First-principles data

Within r²SCAN, Gd$_3$GaO in Pm$\bar{3}$m is found to have a largest local spin moment inside an integration sphere of 7.01 Bohr magnetons. Sr$_2$Si$_5$N$_8$ in Pmn2$_1$ was studied in HSE, where its computed bandgap energy equals 4.5 eV. Experimentally, Sr2Si5N8 (Pmn21) has a band gap of 4.68 eV (orthorhombic, powder, diffuse reflection spectroscopy). La$_3$Al$_2$Sn$_2$ in Immm was studied in r²SCAN, where its Sn 5s orbital occupancy per atom equals 1.3, its tin 5s band centre (filled states only, Fermi level at zero) equals -7.60 eV, its Sn 5p orbital occupancy per atom equals 2.9 and its tin 5p band centre (filled states only, Fermi level at zero) equals -2.18 eV. Within r²SCAN, BaCu$_3$Ti$_4$O$_{12}$ in Im$\bar{3}$ is found to have a formation energy from the elements of -2.5 eV/atom. Mg2Ag5In3 in C2/m was studied in r²SCAN, where its lightness (L*) equals 90, its color coordinate a* equals -1, its yellowness (b*) equals -1 and its C* equals 2. MnSn2S3 in Pnma was studied in r2SCAN+rVV10, where its formation energy from the elements equals -0.6 eV/atom. Y$_8$NTe$_4$Se$_3$ in R$\bar{3}$m was studied in r2SCAN+rVV10, where its Y 4d contribution to N(E$_F$) in states per eV per Y atom equals 0.63, its N 2p contribution to N(E$_F$) in states per eV per N atom equals 0.043, its Te 5s contribution to N(E$_F$) in states per eV per Te atom equals 0.005, its Te 5p contribution to N(E$_F$) in states per eV per Te atom equals 0.099 and its Se 4p contribution to N(E$_F$) in states per eV per Se atom equals 0.044. Within r²SCAN, Mg$_8$CuIn$_2$ in Immm is found to have a Cu 3d orbital occupancy per atom of 9.9, a copper 3d band centre (filled states only, Fermi level at zero) of -3.36 eV, an In 5s orbital occupancy per atom of 1.7, an indium 5s band centre (filled states only, Fermi level at zero) of -5.85 eV, an In 5p orbital occupancy per atom of 3.9 and an indium 5p band centre (filled states only, Fermi level at zero) of -2.51 eV. Ca$_3$GaP$_3$ in Pnma was studied in r²SCAN, where its formation energy from the elements equals -1.2 eV/atom. Within r2SCAN+rVV10, TmScIn2Te4 in P2/m is found to have a Tm 5d orbital occupancy per atom of 1.9, a Sc 3d orbital occupancy per atom of 1.7, a scandium 3d band centre (filled states only, Fermi level at zero) of -3.22 eV, an In 5s orbital occupancy per atom of 1.9, an indium 5s band centre (filled states only, Fermi level at zero) of -4.43 eV and an In 5p orbital occupancy per atom of 1.1. ScMgInGa in Pmmm was studied in r²SCAN, where its resistivity–mean free path product along the worst axis equals 16.1 ×10⁻¹⁶ Ω m². Within r²SCAN, LaRh$_3$BP in Cmcm is found to have an imaginary part of the interband dielectric function at 3 eV of 14 and an imaginary part of the interband dielectric function at 5 eV of 9.0. Y$_3$Ru$_4$Ga$_4$ in I$\bar{4}$3m was studied in r²SCAN, where its Fermi-level density of states equals 0.68 per eV per atom. Co2AuSn4 in R-3m was studied in r²SCAN, where its optical absorption per unit volume of a small spherical particle in water between 400 and 700 nm equals 12 μm²/μm³ and its optical absorption per unit volume of a small spherical particle in water between 700 and 1350 nm equals 5.4 μm²/μm³. RbFeNpN$_3$ in P$\bar{1}$ was studied in r²SCAN, where its computed E$_g$ (direct) equals 0.47 eV and its computed energy gap including spin-orbit interaction equals 0.42 eV. Within r²SCAN, TiCoNi$_2$ in I4/mmm is found to have a net magnetization of 0.39 T and a spin polarisation at the Fermi level of -14 %. Within r²SCAN, Sc$_6$Zn$_{23}$Si in Fm$\bar{3}$m is found to have a modulus of rigidity of 48.1 GPa, a Young's modulus of 123 GPa, a negative ratio of transverse to axial strain of 0.28, a density of 6.42 g/cc, a hydrostatic bulk modulus of 94.4 GPa and an elastic anisotropy (universal index) of 1.1. Ti2In in I4/mmm was studied in r²SCAN, where its wavelength at the reflectance minimum equals 390 nm and its R$_{min}$ at the reflectivity dip equals 45 %. Sc$_2$TiIr$_5$B$_2$ in P4/mbm was studied in r²SCAN, where its average QTAIM charge of Sc equals 1.70 e, its average QTAIM charge of Ti equals 1.58 e, its average QTAIM charge of Ir equals -1.01 e and its average QTAIM charge of B equals 0.04 e. BaBeCl4 in Pnna was studied in r2SCAN+rVV10, where its shortest Be–Cl bond length equals 2.02 Å and its shortest Ba–Cl bond length equals 3.14 Å. Within r²SCAN, YRh2CuB in P4/mmm is found to have a shortest Cu–B bond length of 2.05 Å, a shortest Rh–B bond length of 2.10 Å and a shortest Y–Rh bond length of 2.93 Å. Within r²SCAN, CuAu4Ge in C2/m is found to have a Ge 4p orbital occupancy per atom of 2.9 and a germanium 4p band centre (filled states only, Fermi level at zero) of -4.14 eV. Within r2SCAN+rVV10, BaCa5As4 in C2/m is found to have an effective mass of electrons of 0.83 m₀. Within r²SCAN, Na$_2$Mn$_2$Se$_3$ in C2/c is found to have an average Bader volume per Na atom of 10.0 Å³, an average Bader volume per Mn atom of 15.1 Å³ and an average Bader volume per Se atom of 39.7 Å³.